Simulation summary

## HfSiC2 (Pmc21), neutral Si vacancy, 32-atom cell
HSE06 results
computed largest energy gap near the Fermi level: 1.105 eV
computed energy separation between the highest filled and lowest empty states: 1.105 eV

## ordered PtS1.5Se0.5, free-standing 2D crystal
HISS results
computed largest energy gap near the Fermi level: 2.749 eV
computed energy separation between the highest filled and lowest empty states: 2.749 eV

## langasite-type SnGa5La3O14, aluminum dopant on a gallium site (site 2 of 2), 1/10 substitution
HSE06 results
computed largest energy gap near the Fermi level: 5.251 eV
computed energy separation between the highest filled and lowest empty states: 5.251 eV
experiment: undoped SnGa5La3O14 (langasite family, P321): band gap = 4.6 eV

## AlB3N4 (P-43m)
HSE06 results
computed largest energy gap near the Fermi level: 4.965 eV
computed energy separation between the highest filled and lowest empty states: 4.965 eV

## Cs2LiAlCl6 (P-3m1), Sn substituting for Al, 16.7% Sn
r2SCAN50 results
remark: doubtful
computed largest energy gap near the Fermi level: 3.538 eV

## Mg2HfSnO6 (magnesium hafnium tin oxide) (R3, rhombohedral), neutral magnesium monovacancy (site 2 of 2), cell size N_atoms = 40
HSE06 results
computed largest energy gap near the Fermi level: 4.229 eV
computed energy separation between the highest filled and lowest empty states: 0.754 eV
M_tot per cell: 2 μB
maximum site-projected spin moment: 0.380 μB

## FrRbMnF5 (francium rubidium manganese fluoride) (Pmmm, orthorhombic)
HSE06 results
computed largest energy gap near the Fermi level: 4.194 eV
computed energy separation between the highest filled and lowest empty states: 4.194 eV
maximum site-projected spin moment: 3.464 μB

## wolframite TaInO4 (P2/c, monoclinic)
HSE12s results
computed largest energy gap near the Fermi level: 5.653 eV
computed energy separation between the highest filled and lowest empty states: 5.653 eV

## Zn6Cd5MgS9Se3 (Cm, monoclinic), two widely spaced dopants
r2SCANh results
computed largest energy gap near the Fermi level: 1.881 eV
computed energy separation between the highest filled and lowest empty states: 1.881 eV

## Na2MnSnSe4 (sodium manganese tin selenide) (I-4, tetragonal)
HSE06 results
computed largest energy gap near the Fermi level: 2.464 eV
computed energy separation between the highest filled and lowest empty states: 2.464 eV
maximum site-projected spin moment: 4.533 μB

## ScCuSnS3 (scandium copper tin sulfide) (P21/m, monoclinic), neutral interstitial helium, cell size N_atoms = 36
LDA results
remark: doubtful: the cells may differ in a second way, such as a distortion that only some of them made, so their differences needn't come from the stated change
computed largest energy gap near the Fermi level: 0.999 eV
computed energy separation between the highest filled and lowest empty states: 0.999 eV

## fergusonite NbLuO4 (C2/c, monoclinic), manganese dopant on a lutetium site, 1/4 substitution
HSE06 results
computed largest energy gap near the Fermi level: 2.764 eV
computed energy separation between the highest filled and lowest empty states: 2.764 eV
M_tot per cell: 4 μB
maximum site-projected spin moment: 3.522 μB

## SrGe2 (Pnma), neutral Ar interstitial, 24-atom cell
r2SCANh results
remark: doubtful
computed largest energy gap near the Fermi level: 0.217 eV
computed energy separation between the highest filled and lowest empty states: 0.217 eV

## NbSi15N16O8 (P1)
AM05 results
computed largest energy gap near the Fermi level: 2.785 eV
computed energy separation between the highest filled and lowest empty states: 0.344 eV

## CoHgC4N4Se4 (P1, triclinic), oxygen dopant on a nitrogen site, 1/8 substitution
HSE06 results
remark: doubtful
computed largest energy gap near the Fermi level: 1.157 eV

## X2 phase Y2SiO5, lead dopant on an yttrium site (6-fold site), 1/8 substitution
HSE06 results
computed largest energy gap near the Fermi level: 3.766 eV
computed energy separation between the highest filled and lowest empty states: 1.024 eV
M_tot per cell: 1 μB
maximum site-projected spin moment: 0.310 μB
experiment: undoped Y2SiO5 (C2/c): optical gap = 6.69 eV (8 K)

## ZrGe2Si3N8 (Imm2, orthorhombic), arsenic dopant on a nitrogen site (next to 1 Ge and 3 Si), 1/16 substitution
HSE06 results
computed largest energy gap near the Fermi level: 1.184 eV
computed energy separation between the highest filled and lowest empty states: 1.184 eV

## ordered In0.5Ga0.5Se0.75Te0.25, free-standing 2D crystal
HSE06 results
computed largest energy gap near the Fermi level: 2.172 eV
computed energy separation between the highest filled and lowest empty states: 2.172 eV

## Cd5S3Se2 (Cm), Te substituting for S (site 1 of 2), 1 in 9
r²SCAN results
computed largest energy gap near the Fermi level: 1.161 eV
computed energy separation between the highest filled and lowest empty states: 1.161 eV

## BaPtS6 (P-1)
GW (G₀W₀@PBE) results
computed largest energy gap near the Fermi level: 2.437 eV
computed energy separation between the highest filled and lowest empty states: 2.437 eV

## ordered SnPtS2.5Se1.5 (Pm, monoclinic)
GW (G₀W₀@r2SCAN) results
computed largest energy gap near the Fermi level: 1.430 eV
computed energy separation between the highest filled and lowest empty states: 1.430 eV

## AgNCO (Cmcm, orthorhombic), neutral nitrogen on the carbon site, cell size N_atoms = 32
HSE06+D3(BJ) results
computed largest energy gap near the Fermi level: 3.207 eV
computed energy separation between the highest filled and lowest empty states: 0.000 eV
experiment: undoped AgNCO (Cmcm): optical gap = 4.0 eV (optical)

## SrMg2I6 (strontium magnesium iodide), free-standing 2D crystal
SCAN results
computed largest energy gap near the Fermi level: 4.180 eV
computed energy separation between the highest filled and lowest empty states: 4.180 eV

## Si6Ge5Sn (Pm, monoclinic), boron dopant on a silicon site (site 4 of 6), 1/24 substitution
r²SCAN results
computed largest energy gap near the Fermi level: 0.478 eV
computed energy separation between the highest filled and lowest empty states: 0.000 eV